Compound  Symmetry  Case  Theory  Computed bandgap energy [eV]  expt.
trigonal potassium fluorogermanate  -  +1% [0001] uniaxial strain, lateral dimensions fixed  HSE06@PBE  8.4  -
ordered Hf₀.₇₅Ti₀.₂₅O₂  Pmm2  -  HSE06  4.1  -
ThCoGa₄  Cmcm  -  r²SCAN+SOC  0.0  band gap 0 eV (metallic, no gap)
Pt4GeSi3  Pm  +0.8% uniaxial strain along [010]  rSCAN  0.0  -
SbNbC2  -  sheet, +2.4% uniaxial strain in its plane, at right angles to a shortest lattice vector, other dimensions held  LDA  0.8  -
tantalum(V) oxide  Pbam  under biaxial strain of -3% in the (001) plane, other dimensions fixed  LAK  3.6  Ta2O5 (phase not stated): band gap 4.0 eV (n-type)
BiRuFe₂O₆  R3  -  LAK  0.0  -
Hf₂Ta₃V₂C₇  R3m  under biaxial strain of +2.4% in the (0001) plane, other dimensions fixed  PBE  0.0  -
cobalt difluoride  P4₂/mnm  under biaxial strain of -3.6% in the (001) plane  r²SCAN+rVV10  1.6  -
MgHgZn2S4  P3m1  P3m1 order with 10% unlike pairs  r²SCAN  0.9  -
silver antimonate  R3̄c  -  HSE03  0.7  AgSbO3 (phase not stated): band gap 2.3 eV
YScAlN₃  P3m1  at the lattice parameters of YScGaN₃  B3LYP  1.9  -
AlBN₂  P3m1  under biaxial strain of +3% in the (0001) plane, other dimensions fixed  PBEsol  3.7  -
MgCdS2  P3m1  at 2 GPa  mBJ  3.6  -
double perovskite strontium copper tungstate  -  under uniaxial strain of +3% in the [100] direction  AM05  0.0  -
HfSnS₄  P3m1  -  GW (G₀W₀@PBE)  2.0  -